DFT results

| Formula | Space group | System | Functional | Remark | Result | observed |
|---|---|---|---|---|---|---|
| MgWO$_{4}$ | Cmmm | - | r2SCAN | - | incompressibility 155 GPa | MgWO4 (P2/c): bulk modulus = 144 GPa (single crystal, high-pressure single-crystal diffraction of Macavei and Schulz) |
| Hf$_{11}$Zr$_{4}$C$_{8}$ | P3m1 | - | r2SCAN, from the Fermi surface | - | average Drude plasma frequency 2.48 eV | - |
| Bi$_{4}$Te$_{3}$S$_{3}$ | R3m | - | HSE06 | without spin-orbit coupling | computed band gap 0.73 eV | Bi2Te1.5S1.5 (alloy, R-3m): band gap = 0.2 eV (ARPES at 10-80 K) |
| CsBa2SiO4F | I4/mcm | - | r2SCAN | - | ΔH$_{f}$ -3.12 eV atom⁻¹ | - |
| PtGeTe | Pca2$_{1}$ | - | HSE06 | - | computed E$_{g}$^dir 0.81 eV | - |
| GaGeO$_{2}$N | C2/m | - | an optimally tuned hybrid with spin-orbit coupling | - | computed band gap 4.33 eV | - |
| cubic Gd$_{2}$Ge$_{2}$O$_{7}$ | - | - | r2SCAN | - | rigidity modulus 116 GPa; Young's modulus (Y) 295 GPa | - |
| PdAu | I4$_{1}$/amd | - | PBEsol | - | square-wire resistivity ρ (w = 8 nm, T = 300 K, SOC included) 23.1 uOhm cm | - |
| RbRe$_{2}$O$_{6}$ | Fd$\bar{3}$m | - | r2SCAN | - | largest local moment 0.69 μ_B; saturation magnetization 0.26 T; absolute spin polarisation at the Fermi level 92 %; E(lowest non-FM order) − E(FM) 40 meV per magnetic atom | - |
| Ge$_{13}$Se$_{3}$ | Pmma | temperature: 300 | Boltzmann equation in r2SCAN | - | mean relative phonon linewidth at room temperature (r2SCAN) 0.8 %; relative coherence contribution to the lattice thermal conductivity at room temperature (BTE, r2SCAN) 3.74 % | - |
| KInTe2 | I4/mcm | - | r2SCAN+rVV10 | - | average volume per atom 34.0 Å³ per atom | volume = 33.53 Å³/atom (diffraction) |
| Gd$_{8}$W$_{9}$Mo$_{3}$O$_{48}$ | R3 | - | HSE06 | without LO-TO splitting | top zone-centre optical mode 1030 cm^-1 | - |